DFT results

PBEsol on HSE06 bands+SOC predicts that AlBNAs (space group R3m) (-3% axial strain in the [0001] direction) has an electron mobility (directional average, 300 K) of 360.3 cm² V⁻¹ s⁻¹, a μn (∥ stress, 300 K) of 366.2 cm² V⁻¹ s⁻¹ and an average μe perpendicular to the stress direction at room temperature of 357.4 cm² V⁻¹ s⁻¹.
PBEsol on HSE06 bands+SOC gives InP an electron mobility (directional average, 300 K) of 3647 cm² V⁻¹ s⁻¹, a μn (∥ stress, 300 K) of 3647 cm² V⁻¹ s⁻¹, an average μe perpendicular to the stress direction at room temperature of 3647 cm² V⁻¹ s⁻¹, a directionally averaged hole mobility at room temperature of 169.7 cm² V⁻¹ s⁻¹, a hole mobility along the stress direction at room temperature of 169.7 cm² V⁻¹ s⁻¹ and an average μh normal to the stress axis at room temperature of 169.7 cm² V⁻¹ s⁻¹. When InP (F-43m) is measured, the electron mobility is 4500 cm²/(V s) (298 K, representative value) and the hole mobility is 0.015 m²/(V s) (zincblende, 298 K).
PBEsol on HSE06 bands+SOC predicts that GaBNP (space group P3m1) has an electron mobility (directional average, 300 K) of 1012 cm² V⁻¹ s⁻¹, an electron mobility perpendicular to the c axis at room temperature of 875.5 cm² V⁻¹ s⁻¹, a μe,∥c (300 K) of 1286 cm² V⁻¹ s⁻¹, a μn (∥ strain plane, avg., 300 K) of 875.5 cm² V⁻¹ s⁻¹, an out-of-plane electron mobility at room temperature under in-plane strain of 1286 cm² V⁻¹ s⁻¹ and a directionally averaged hole mobility at room temperature of 205.7 cm² V⁻¹ s⁻¹.
PBEsol on HSE06 bands+SOC gives AlBN2 (space group R3m) ((0001) in-plane biaxial strain of -0.8%) an electron mobility (directional average, 300 K) of 292.6 cm² V⁻¹ s⁻¹, a μn (∥ strain plane, avg., 300 K) of 237.0 cm² V⁻¹ s⁻¹, an out-of-plane electron mobility at room temperature under in-plane strain of 403.8 cm² V⁻¹ s⁻¹, a directionally averaged hole mobility at room temperature of 40.44 cm² V⁻¹ s⁻¹, an average hole drift mobility in the plane of strain at room temperature of 55.18 cm² V⁻¹ s⁻¹ and a component of the hole mobility tensor normal to the strained plane at room temperature of 10.95 cm² V⁻¹ s⁻¹.
PBEsol on HSE06 bands+SOC predicts that ZnSiN2 (space group R-3m) (remark: doubtful) has an electron mobility (directional average, 300 K) of 138.6 cm² V⁻¹ s⁻¹, an electron mobility perpendicular to the c axis at room temperature of 134.2 cm² V⁻¹ s⁻¹, a μe,∥c (300 K) of 147.5 cm² V⁻¹ s⁻¹, a μn (∥ strain plane, avg., 300 K) of 134.2 cm² V⁻¹ s⁻¹ and an out-of-plane electron mobility at room temperature under in-plane strain of 147.5 cm² V⁻¹ s⁻¹.
PBEsol on HSE06 bands+SOC predicts that wurtzite BN has an electron mobility (directional average, 300 K) of 2219 cm² V⁻¹ s⁻¹, an electron mobility perpendicular to the c axis at room temperature of 2047 cm² V⁻¹ s⁻¹, a μe,∥c (300 K) of 2563 cm² V⁻¹ s⁻¹, a directionally averaged hole mobility at room temperature of 456.5 cm² V⁻¹ s⁻¹, a μh,ab (300 K) of 518.9 cm² V⁻¹ s⁻¹ and a c-axis hole mobility at room temperature of 331.7 cm² V⁻¹ s⁻¹. In experiments on BN (cubic, F-43m), the hole mobility is 500 cm²/(V s) (5e+18 carriers per cm³, Hall mobility, p-type) and the hole mobility is 500 cm²/(V s) (300 K). In experiments on BN (zincblende, F-43m), the electron mobility is 200 cm²/(V s) (n-type, highest achieved, donor density 6e16 cm-3).
PBEsol on HSE06 bands+SOC gives AlB3N4 (space group P-4m2) ((100) in-plane biaxial strain of -1.5%) an electron mobility (directional average, 300 K) of 387.8 cm² V⁻¹ s⁻¹, a μn (∥ strain plane, avg., 300 K) of 430.4 cm² V⁻¹ s⁻¹, an out-of-plane electron mobility at room temperature under in-plane strain of 302.6 cm² V⁻¹ s⁻¹, a directionally averaged hole mobility at room temperature of 73.87 cm² V⁻¹ s⁻¹, an average hole drift mobility in the plane of strain at room temperature of 103.3 cm² V⁻¹ s⁻¹ and a component of the hole mobility tensor normal to the strained plane at room temperature of 15.05 cm² V⁻¹ s⁻¹.
PBEsol on HSE06 bands+SOC gives zinc-blende ZnS (space group F-43m) an electron mobility (directional average, 300 K) of 459.0 cm² V⁻¹ s⁻¹ and a directionally averaged hole mobility at room temperature of 47.37 cm² V⁻¹ s⁻¹. Measurements on it find an electron mobility of 180 cm²/(V s) (sphalerite, 298 K) and a hole mobility of 10 cm²/(V s) (β, zincblende).
PBEsol on HSE06 bands+SOC gives stishovite (SiO2) (space group P42/mnm) an electron mobility (directional average, 300 K) of 374.2 cm² V⁻¹ s⁻¹, an electron mobility perpendicular to the c axis at room temperature of 341.2 cm² V⁻¹ s⁻¹ and a μe,∥c (300 K) of 440.3 cm² V⁻¹ s⁻¹. When SiO2 (amorphous) is measured, the electron mobility is 20 cm²/(V s) (300 K, lattice mobility). When SiO2 (amorphous, fused quartz) is measured, the electron mobility is 20.2 cm²/(V s) (300 K, drift mobility, low-field). When SiO2 (phase not stated) is measured, the electron mobility is 20 cm²/(V s) (300 K).
PBEsol on HSE06 bands+SOC predicts that GaAlP2 (space group P3m1) ((0001) in-plane biaxial strain of +1%) has an electron mobility (directional average, 300 K) of 322.9 cm² V⁻¹ s⁻¹, a μn (∥ strain plane, avg., 300 K) of 336.3 cm² V⁻¹ s⁻¹, an out-of-plane electron mobility at room temperature under in-plane strain of 296.0 cm² V⁻¹ s⁻¹, a directionally averaged hole mobility at room temperature of 139.9 cm² V⁻¹ s⁻¹, an average hole drift mobility in the plane of strain at room temperature of 154.0 cm² V⁻¹ s⁻¹ and a component of the hole mobility tensor normal to the strained plane at room temperature of 111.6 cm² V⁻¹ s⁻¹.
PBEsol on HSE06 bands+SOC predicts that rutile GeO2 (space group P4_2/mnm) ((100) in-plane biaxial strain of +1.5%) has an electron mobility (directional average, 300 K) of 440.2 cm² V⁻¹ s⁻¹, a μn (∥ strain plane, avg., 300 K) of 477.4 cm² V⁻¹ s⁻¹ and an out-of-plane electron mobility at room temperature under in-plane strain of 365.9 cm² V⁻¹ s⁻¹.
PBEsol on HSE06 bands+SOC predicts that BeZnS2 (space group P-4m2) (+1% axial strain in the [100] direction) (remark: doubtful) has an electron mobility (directional average, 300 K) of 129.0 cm² V⁻¹ s⁻¹, a μn (∥ stress, 300 K) of 111.3 cm² V⁻¹ s⁻¹, an average μe perpendicular to the stress direction at room temperature of 137.8 cm² V⁻¹ s⁻¹, a directionally averaged hole mobility at room temperature of 98.09 cm² V⁻¹ s⁻¹, a hole mobility along the stress direction at room temperature of 34.26 cm² V⁻¹ s⁻¹ and an average μh normal to the stress axis at room temperature of 130.0 cm² V⁻¹ s⁻¹.
PBEsol on HSE06 bands+SOC gives rutile SnO2 (space group P4_2/mnm) (starting from orthorhombic Pnnm) an electron mobility (directional average, 300 K) of 338.0 cm² V⁻¹ s⁻¹, an electron mobility perpendicular to the c axis at room temperature of 288.2 cm² V⁻¹ s⁻¹ and a μe,∥c (300 K) of 437.5 cm² V⁻¹ s⁻¹. Measurements on it find an electron mobility of 240 cm²/(V s) (approximate), an electron mobility of 240 cm²/(V s) (single crystal, 295 K, Hall mobility, Hall effect) and an electron mobility of 250 cm²/(V s) (bulk, approximate value).
PBEsol on HSE06 bands+SOC gives AgPN2 (space group I-42d) an electron mobility (directional average, 300 K) of 231.1 cm² V⁻¹ s⁻¹, an electron mobility perpendicular to the c axis at room temperature of 242.5 cm² V⁻¹ s⁻¹, a μe,∥c (300 K) of 208.2 cm² V⁻¹ s⁻¹, a directionally averaged hole mobility at room temperature of 37.39 cm² V⁻¹ s⁻¹, a μh,ab (300 K) of 36.80 cm² V⁻¹ s⁻¹ and a c-axis hole mobility at room temperature of 38.56 cm² V⁻¹ s⁻¹.
PBEsol on HSE06 bands+SOC gives rock-salt BaS (space group Fm-3m) (-2% biaxial strain in the (001) plane) an electron mobility (directional average, 300 K) of 44.77 cm² V⁻¹ s⁻¹, a μn (∥ strain plane, avg., 300 K) of 44.72 cm² V⁻¹ s⁻¹ and an out-of-plane electron mobility at room temperature under in-plane strain of 44.88 cm² V⁻¹ s⁻¹.
PBEsol on HSE06 bands+SOC gives zinc-blende GaSb (space group F-43m) (+0.75% uniaxial strain along [111]) an electron mobility (directional average, 300 K) of 35300 cm² V⁻¹ s⁻¹, a μn (∥ stress, 300 K) of 34800 cm² V⁻¹ s⁻¹, an average μe perpendicular to the stress direction at room temperature of 35550 cm² V⁻¹ s⁻¹, a directionally averaged hole mobility at room temperature of 1401 cm² V⁻¹ s⁻¹, a hole mobility along the stress direction at room temperature of 614.8 cm² V⁻¹ s⁻¹ and an average μh normal to the stress axis at room temperature of 1794 cm² V⁻¹ s⁻¹. Experiment gives unstrained GaSb (cubic, F-43m) an electron mobility of 4000 cm²/(V s) (300 K). Experiment gives unstrained GaSb (zincblende, F-43m) a hole mobility of 1000 cm²/(V s).
PBEsol on HSE06 bands+SOC predicts that CdZn3O4 (space group P-43m) has an electron mobility (directional average, 300 K) of 330.7 cm² V⁻¹ s⁻¹.
PBEsol on HSE06 bands+SOC predicts that ZnO ((0001) in-plane biaxial strain of +1%) has an electron mobility (directional average, 300 K) of 297.8 cm² V⁻¹ s⁻¹, a μn (∥ strain plane, avg., 300 K) of 326.9 cm² V⁻¹ s⁻¹ and an out-of-plane electron mobility at room temperature under in-plane strain of 239.4 cm² V⁻¹ s⁻¹. In the lab, unstrained ZnO (wurtzite, P63mc) shows an electron mobility of 200 cm²/(V s) (bulk).
PBEsol on HSE06 bands+SOC predicts that CdTe (at a pressure of 2 GPa) has an electron mobility (directional average, 300 K) of 1340 cm² V⁻¹ s⁻¹ and a directionally averaged hole mobility at room temperature of 124.1 cm² V⁻¹ s⁻¹. In experiments on CdTe (F-43m), the electron mobility is 1050 cm²/(V s) (300 K, undoped). In experiments on CdTe (F-43m) at ambient pressure, the hole mobility is 100 cm²/(V s) (295 K).
PBEsol on HSE06 bands+SOC predicts that InGaN2 (space group R-3m) (+2% axial strain in the [0001] direction) has an electron mobility (directional average, 300 K) of 569.6 cm² V⁻¹ s⁻¹, a μn (∥ stress, 300 K) of 590.2 cm² V⁻¹ s⁻¹, an average μe perpendicular to the stress direction at room temperature of 559.3 cm² V⁻¹ s⁻¹, a directionally averaged hole mobility at room temperature of 58.29 cm² V⁻¹ s⁻¹, a hole mobility along the stress direction at room temperature of 38.67 cm² V⁻¹ s⁻¹ and an average μh normal to the stress axis at room temperature of 68.10 cm² V⁻¹ s⁻¹.
PBEsol on HSE06 bands+SOC gives MgZnO2 (space group P-4m2) (+0.8% biaxial strain in the (100) plane) an electron mobility (directional average, 300 K) of 196.0 cm² V⁻¹ s⁻¹, a μn (∥ strain plane, avg., 300 K) of 199.8 cm² V⁻¹ s⁻¹ and an out-of-plane electron mobility at room temperature under in-plane strain of 188.5 cm² V⁻¹ s⁻¹.
PBEsol on HSE06 bands+SOC gives zinc-blende CdSe an electron mobility (directional average, 300 K) of 750.1 cm² V⁻¹ s⁻¹ and a directionally averaged hole mobility at room temperature of 49.81 cm² V⁻¹ s⁻¹. When it is measured, the electron mobility is 500 cm²/(V s) (β, single crystal, 300 K, largest measured, nearly pure) and the hole mobility is 10 cm²/(V s) (zincblende, intrinsic).
PBEsol on HSE06 bands+SOC predicts that delta-HAlO2 (space group Pmn2_1) ((001) in-plane biaxial strain of +3%) has an electron mobility (directional average, 300 K) of 205.6 cm² V⁻¹ s⁻¹, a μn (∥ strain plane, avg., 300 K) of 216.2 cm² V⁻¹ s⁻¹ and an out-of-plane electron mobility at room temperature under in-plane strain of 184.6 cm² V⁻¹ s⁻¹.
PBEsol on HSE06 bands+SOC gives rock-salt MgS (space group Fm-3m) an electron mobility (directional average, 300 K) of 138.4 cm² V⁻¹ s⁻¹, a μn (∥ stress, 300 K) of 138.4 cm² V⁻¹ s⁻¹ and an average μe perpendicular to the stress direction at room temperature of 138.4 cm² V⁻¹ s⁻¹.
PBEsol on HSE06 bands+SOC gives zinc-blende SiGe ((001) in-plane biaxial strain of +1%) an electron mobility (directional average, 300 K) of 1554 cm² V⁻¹ s⁻¹, a μn (∥ strain plane, avg., 300 K) of 2167 cm² V⁻¹ s⁻¹, an out-of-plane electron mobility at room temperature under in-plane strain of 326.4 cm² V⁻¹ s⁻¹, a directionally averaged hole mobility at room temperature of 4904 cm² V⁻¹ s⁻¹, an average hole drift mobility in the plane of strain at room temperature of 4245 cm² V⁻¹ s⁻¹ and a component of the hole mobility tensor normal to the strained plane at room temperature of 6222 cm² V⁻¹ s⁻¹.
PBEsol on HSE06 bands+SOC predicts that zinc-blende GaP (space group F-43m) (-1.2% biaxial strain in the (001) plane) has an electron mobility (directional average, 300 K) of 362.9 cm² V⁻¹ s⁻¹, a μn (∥ strain plane, avg., 300 K) of 294.3 cm² V⁻¹ s⁻¹, an out-of-plane electron mobility at room temperature under in-plane strain of 500.2 cm² V⁻¹ s⁻¹, a directionally averaged hole mobility at room temperature of 353.8 cm² V⁻¹ s⁻¹, an average hole drift mobility in the plane of strain at room temperature of 367.8 cm² V⁻¹ s⁻¹ and a component of the hole mobility tensor normal to the strained plane at room temperature of 325.6 cm² V⁻¹ s⁻¹. In experiments on GaP (zincblende, F-43m), the electron mobility is 160 cm²/(V s) (300 K, donor density about 1e17 cm-3). In experiments on unstrained GaP (sphalerite, F-43m), the hole mobility is 150 cm²/(V s) (293 K).
PBEsol on HSE06 bands+SOC gives SrGaGeH (space group P3m1) an electron mobility (directional average, 300 K) of 219.4 cm² V⁻¹ s⁻¹, an electron mobility perpendicular to the c axis at room temperature of 294.9 cm² V⁻¹ s⁻¹, a μe,∥c (300 K) of 68.49 cm² V⁻¹ s⁻¹, a directionally averaged hole mobility at room temperature of 357.7 cm² V⁻¹ s⁻¹, a μh,ab (300 K) of 430.9 cm² V⁻¹ s⁻¹ and a c-axis hole mobility at room temperature of 211.3 cm² V⁻¹ s⁻¹.
PBEsol on HSE06 bands+SOC predicts that antifluorite Na2S ((001) in-plane biaxial strain of -2%) has an electron mobility (directional average, 300 K) of 93.36 cm² V⁻¹ s⁻¹, a μn (∥ strain plane, avg., 300 K) of 93.00 cm² V⁻¹ s⁻¹ and an out-of-plane electron mobility at room temperature under in-plane strain of 94.07 cm² V⁻¹ s⁻¹.
PBEsol on HSE06 bands+SOC predicts that AlN ((0001) in-plane biaxial strain of +3%) has an electron mobility (directional average, 300 K) of 639.4 cm² V⁻¹ s⁻¹, a μn (∥ strain plane, avg., 300 K) of 780.1 cm² V⁻¹ s⁻¹, an out-of-plane electron mobility at room temperature under in-plane strain of 358.2 cm² V⁻¹ s⁻¹, a directionally averaged hole mobility at room temperature of 83.63 cm² V⁻¹ s⁻¹, an average hole drift mobility in the plane of strain at room temperature of 46.63 cm² V⁻¹ s⁻¹ and a component of the hole mobility tensor normal to the strained plane at room temperature of 157.6 cm² V⁻¹ s⁻¹. When unstrained AlN (P63mc) is measured, the electron mobility is 426 cm²/(V s). When unstrained AlN (wurtzite, P63mc) is measured, the hole mobility is 14 cm²/(V s) (highest value).
PBEsol on HSE06 bands+SOC predicts that Zn2STe (space group P-4m2) (+1.5% biaxial strain in the (001) plane) has an electron mobility (directional average, 300 K) of 518.9 cm² V⁻¹ s⁻¹, a μn (∥ strain plane, avg., 300 K) of 497.0 cm² V⁻¹ s⁻¹, an out-of-plane electron mobility at room temperature under in-plane strain of 562.7 cm² V⁻¹ s⁻¹, a directionally averaged hole mobility at room temperature of 155.9 cm² V⁻¹ s⁻¹, an average hole drift mobility in the plane of strain at room temperature of 189.1 cm² V⁻¹ s⁻¹ and a component of the hole mobility tensor normal to the strained plane at room temperature of 89.70 cm² V⁻¹ s⁻¹.
PBEsol on HSE06 bands+SOC gives orthorhombic SiS2 ((100) in-plane biaxial strain of -2.4%) an electron mobility (directional average, 300 K) of 86.78 cm² V⁻¹ s⁻¹, a μn (∥ strain plane, avg., 300 K) of 79.11 cm² V⁻¹ s⁻¹, an out-of-plane electron mobility at room temperature under in-plane strain of 102.1 cm² V⁻¹ s⁻¹, a directionally averaged hole mobility at room temperature of 30.27 cm² V⁻¹ s⁻¹, an average hole drift mobility in the plane of strain at room temperature of 26.42 cm² V⁻¹ s⁻¹ and a component of the hole mobility tensor normal to the strained plane at room temperature of 37.97 cm² V⁻¹ s⁻¹.
PBEsol on HSE06 bands+SOC gives ZnTe an electron mobility (directional average, 300 K) of 1421 cm² V⁻¹ s⁻¹, a μn (∥ strain plane, avg., 300 K) of 1421 cm² V⁻¹ s⁻¹, an out-of-plane electron mobility at room temperature under in-plane strain of 1421 cm² V⁻¹ s⁻¹, a directionally averaged hole mobility at room temperature of 167.1 cm² V⁻¹ s⁻¹, an average hole drift mobility in the plane of strain at room temperature of 167.1 cm² V⁻¹ s⁻¹ and a component of the hole mobility tensor normal to the strained plane at room temperature of 167.1 cm² V⁻¹ s⁻¹. As measured, it has an electron mobility of 330 cm²/(V s) (300 K, highest reported) and a hole mobility of 0.01 m²/(V s) (300 K, p-type).